{"formula": "Hf2ZrSeS5", "case": "sheet", "xc": "PBEsol", "remark": "doubtful: the cell and its end members may not have kept one structure", "energy of mixing from Hf3SeS5 and Zr3SeS5 as such sheets [meV/atom]": 0.399}
{"formula": "Te", "case": "(10-11) film, about 15 Å thick, with Se for the outermost Te", "xc": "PBE", "work function [eV]": 5.56}
{"formula": "BaPbSn2F8", "sg": "C2/m, monoclinic", "case": "sheet, 1 layer", "xc": "LDA", "ionization energy [eV]": 6.31}
{"formula": "VMoN2(11-20)", "sg": "P-6m2, hexagonal", "case": "4.2 Å film", "xc": "PET-OMAD-S (machine-learned potential)", "surface energy [J/m2]": 2.23}
{"formula": "SnGeSSe", "sg": "Pm", "case": "sheet, 1 layer", "xc": "PBE", "remark": "doubtful", "ionization energy [eV]": 4.91}
{"formula": "rock-salt LaSb", "sg": "Fm-3m", "xc": "MACE-MPA-0 (machine-learned potential)", "volume [Å³/atom]": 35.3, "expt.": "volume = 33.93 Å³/atom (diffraction)"}
{"formula": "BaAg2TiSe4(010)", "sg": "I222, orthorhombic", "case": "7.5 Å film", "xc": "MACE-MPA-0 (machine-learned potential)", "surface energy [J/m2]": 0.12}
{"formula": "Mn3Sn", "sg": "P63/mmc", "case": "(0001) surface, 4.2 Å film", "xc": "PBE", "work function [eV]": 4.40}